DFT results

compound & space group & case & functional & volume [A^3/atom] & experiment \\
\hline
tetragonal ZnMnTe2 & P-4m2, #115 & -1.5% biaxial strain in the (001) plane & DFT (PBEsol) & 28.1 & - \\
cubic AlRuMnTa & F-43m, #216 & -0.5% biaxial strain in the (001) plane & vdW-DF-cx & 13.8 & - \\
ZrPtAs2Cl2 & P2/m & - & MACE-MPA-0 (machine-learned potential) & 23.1 & - \\
4H hexagonal metallic silver & - & started as P63/mmc & DFT (LDA) & 16.3 & volume 18.04 Å³/atom (diffraction) \\
2H-copper indium oxide & P63/mmc, #194 & -1% biaxial strain in the (0001) plane & DFT (PBEsol) & 13.5 & unstrained CuInO2 (R-3m): volume 13.60 Å³/atom (diffraction) \\
trigonal Pt5S7Se3 & P3m1, #156 & - & rev-vdW-DF2 & 18.9 & - \\
Al5Sb4As & R3m & - & SevenNet-l3i5 (machine-learned potential) & 29.0 & - \\
orthorhombic Fe4Zn4CO & Pmmm, #47 & - & DFT (PBEsol) & 12.1 & - \\
orthorhombic Ni2Au & Immm, #71 & - & EAM (force field) & 13.0 & - \\
chalcopyrite AgInS2 & I-42d & - & optB88-vdW & 25.2 & volume 24.16 Å³/atom (diffraction) \\
1T-stannic selenide & - & +2.4% biaxial strain in the (0001) plane & revPBE+D3(BJ) & 25.1 & unstrained SnSe2 (P-3m1): volume 25.73 Å³/atom (diffraction) \\
orthorhombic AgCoGe2 & Pmn21, #31 & - & DFT (PBE) & 16.8 & - \\
hcp copper & P63/mmc, #194 & -2% biaxial strain in the (0001) plane & DFT (PBEsol) & 11.0 & unstrained Cu (Fm-3m): volume 11.81 Å³/atom (diffraction) \\
orthorhombic Bi2Ta3Sc3 & Amm2, #38 & at 2 GPa & DFT (PBE) & 20.9 & - \\
trigonal Mo3WS7Se & P3m1, #156 & - & PBE+D3(BJ) & 17.6 & - \\
Fe & I4/mmm & -1.6% uniaxial strain along [100] & DFT (r2SCAN) & 11.2 & unstrained Fe (Im-3m): volume 11.77 Å³/atom (300 K, diffraction) \\